{"formula": "LaTa3W3MoS14", "sg": "P-6", "xc": "HSE", "computed energy band gap [eV]": 1.55}
{"formula": "realgar (As4S4)", "sg": "P21/c", "xc": "HSE", "computed energy band gap [eV]": 2.54, "observed": "optical gap 2.4 eV (realgar, photoconductivity)"}
{"formula": "K23In(CN2)12", "sg": "P1", "xc": "B3LYP", "computed energy band gap [eV]": 4.29}
{"formula": "La2O2(SO4)", "sg": "C2/c", "xc": "an optimally tuned hybrid with spin-orbit coupling", "computed energy band gap [eV]": 7.64, "observed": "band gap 5.3 eV (monoclinic)"}
{"formula": "V2O5", "sg": "P4/n", "xc": "HSE", "computed energy band gap [eV]": 2.64, "observed": "V2O5 (orthorhombic Pmmn): optical gap 2.08 eV (powder, 300 K, UV-vis diffuse reflectance)"}
{"formula": "MgZrO3", "sg": "R-3", "xc": "HSE", "computed energy band gap [eV]": 6.23}
{"formula": "Sc2GaHfSe6", "sg": "C2/m", "xc": "r2SCAN+rVV10", "computed energy band gap [eV]": 1.60}
{"formula": "TaNb3Pt4In3Ga", "sg": "I222", "xc": "r2SCAN+rVV10", "computed energy band gap [eV]": 0.71}
{"formula": "Na2MgSiTe4", "sg": "I-4", "xc": "HSE", "computed energy band gap [eV]": 2.63}
{"formula": "Li2SnBr6", "sg": "P4_2/mnm", "xc": "HSE", "computed energy band gap [eV]": 2.33}
{"formula": "Ni4O2(OH)3F", "sg": "P2/m", "xc": "r2SCAN+U", "computed energy band gap [eV]": 3.08}
{"formula": "Ca4Nb2O9", "sg": "P-3c1", "xc": "HSE", "computed energy band gap [eV]": 5.58}